DFT results

Calculations on GaZnAu4Sc2 (R-3m) with PET-OMat-S (machine-learned potential) yield a mean atomic volume of 18 A^3/atom. With r²SCAN, we obtain for Pd substituting for Ni (site 3 of 5) in Fe4Co3Ni9 (P-4m2) (5.56% Pd) a near-Fermi-level density of states (DOS, window half-width ≈ 0.4 eV) of 0.568 states/eV per atom, a spin polarization around the Fermi energy of -54.90 %, a total magnetic moment per cell of 46.58 Bohr magnetons and a largest atomic spin magnetic moment of 3.226 Bohr magnetons. Calculations on a neutral Zr interstitial in Zr2N2O (I4/mmm) (25-atom cell) with r²SCAN yield a largest displacement of a host atom of 0.580 Å. Calculations on V12As3P (Fm-3) with GGA-PBEsol yield an E_form of -0.6 eV atom⁻¹. Calculations on orthorhombic cobalt diselenide (Pnnm) with GGA-PBEsol yield a calculated E_gap of 0.0 eV. Experimentally, CoSe2 (Pa-3) has a band gap of 0 eV (a metal, no gap). Calculations on the point defect Ca_Y in Ga2PdY3Mg3 (P31m) (1-in-9 replacement) with GGA-PBEsol yield a substitution energy of 0.7 eV. Calculations on GaIrCaBa (R3m) with r²SCAN yield a near-Fermi-level density of states (DOS, window half-width ≈ 0.2 eV) of 0.750 states/eV per atom and a mean carrier speed at the Fermi energy of 2.739 10⁵ m/s. With GGA-PBEsol, we obtain for the point defect Br_O in Sn2CN2O (Pccn) (1-in-8 replacement) a total magnetic moment per cell of 1 Bohr magnetons and a largest atomic spin magnetic moment of 0.065 Bohr magnetons. Calculations on the (001) Ag2Au5 surface (C2/c) (d_slab = 3.7 Å) with rev-vdW-DF2 (remark: doubtful: it includes the strain energy of another functional's geometry) yield a surface energy σ of 1.2 J/m2. Calculations on the neutral point defect P_As in Al3GaP2As2 (Cmm2) (32-atom cell, μi = μi(pure element)) with PET-OMat-S+D3(BJ) (machine-learned potential) yield a formation enthalpy of -0.3 eV. With HSE, we obtain for TaTi2 (P21/m) a near-Fermi-level density of states (DOS, window half-width ≈ 0.4 eV) of 0.838 states/eV per atom. With HSEsol, we obtain for the point defect Bi_P in enargite-type copper thiophosphate (1-in-4 replacement) a calculated largest energy gap near the Fermi level of 1.365 eV and a calculated electronic gap between occupied and empty levels of 0.576 eV. With GGA-PBEsol, we obtain for the point defect Bi_In in blue gold (In2Au) (1-in-16 replacement) (remark: doubtful) a substitution energy of 0.5 eV. Calculations on Ag6LaBa2 (P6/mmm) with GGA-PBEsol yield a bulk modulus B0 of 45 GPa. Calculations on the point defect Sc_Mg in Cu4MgCa2 (I4/mcm) (1-in-4 replacement) with r²SCAN yield an a-axis lattice constant of 7.474 Å, a length of lattice vector c of 10.31 Å, an average distance from the impurity site to the 8 nearest atoms of 2.890 Å and an atomic volume change ΔΩ/Ω0 of 0.438 %. Calculations on the (10-10) BiSnCu2 surface (P-3m1) (d_slab = 7.3 Å) with GGA-PBEsol yield a near-Fermi-level density of states (DOS, window half-width ≈ 0.2 eV) of 0.330 states/eV per atom. With SevenNet-0 (machine-learned potential), we obtain for the point defect Ti_Cr in Cr2W (Fd-3m) (1-in-16 replacement) a substitution energy of -0.2 eV. With DD-RSH-CAM, we obtain for Bi substituting for Sr in tetragonal SrTiO3 (I4/mcm) (1 in 8) a calculated largest energy gap near the Fermi level of 3.926 eV and a calculated electronic gap between occupied and empty levels of 0.000 eV. Experiment gives SrTiO3 (perovskite, I4/mcm) a band gap of 3.25 eV (single crystal, 8 K, time-gated photoluminescence). Calculations on nickel oxide (R-3m) with AM05 yield a calculated largest energy gap near the Fermi level of 0.506 eV and a calculated electronic gap between occupied and empty levels of 0.506 eV. Experimentally, it has a band gap of 4.0 eV (powder, O K-edge x-ray emission and absorption). Calculations on Ti3B3N (Cmcm) with r2SCAN+D3(BJ)-ATM yield a near-Fermi-level density of states (DOS, window half-width ≈ 0.4 eV) of 0.307 states/eV per atom. With HSE, we obtain for the (001) Au3Yb surface (Pmmn) (d_slab = 10.4 Å) a work function φ of 3.2 eV. Calculations on Y3Ru2Ni (P4/mmm) with vdW-DF2 (remark: doubtful: it includes the strain energy of another functional's geometry) yield an E_form of -0.5 eV atom⁻¹. Calculations on the (110) Ag3RbTe2 surface (C2/m) (d_slab = 13.0 Å) with HISS+SOC yield a calculated E_gap of 1.6 eV. Calculations on the point defect Bi_Ta in MoNbTa2Se8 (P-6m2) (Bi doping level: 16.7%) with r2SCAN+rVV10 yield an a-axis lattice constant of 3.468 Å, a length of lattice vector c of 25.97 Å, an average distance from the impurity site to the 6 nearest atoms of 2.850 Å and an atomic volume change ΔΩ/Ω0 of 2.737 %. With DFT-LDA, we obtain for PtAg3 (Pm-3m) a near-Fermi-level density of states (DOS, window half-width ≈ 0.4 eV) of 0.369 states/eV per atom. With HISS, we obtain for the (11-20) Cu2NaKTe2 surface (P-3m1) (d_slab = 6.6 Å) a VBM depth below vacuum of 5.2 eV. With GGA-PBEsol, we obtain for the neutral point defect Cr_Pt (site 2 of 4) in Pt9Fe2Cr (P4/mmm) (48-atom cell, μi = μi(pure element)) (remark: not the ground state) a formation enthalpy of 0.4 eV. With PBEsol+DMFT, we obtain for the point defect Pd_Rh in RhAgF4 (P21/c) (1-in-4 replacement) a maximum long-time d-shell magnetic moment in the paramagnetic phase of 1.755 Bohr magnetons and a maximum short-time (τ = 0) d-shell moment of 1.820 Bohr magnetons. Calculations on Au3Pd13 (Amm2) with GGA-PBEsol yield a near-Fermi-level density of states (DOS, window half-width ≈ 0.4 eV) of 1.531 states/eV per atom. Calculations on Al4GaAsSb4 (Imm2) with GGA-PBEsol yield a calculated Eg^dir of 0.575 eV. With GGA-PBEsol, we obtain for a neutral Pt-on-Au antisite in RhPt6Au (P4/mmm) (32-atom cell, from the pure elements) a formation enthalpy of -0.3 eV. Calculations on AgCuTiF8 (P3m1) with GGA-PBEsol yield a magnetic moment per atom of 0.0 μB per atom.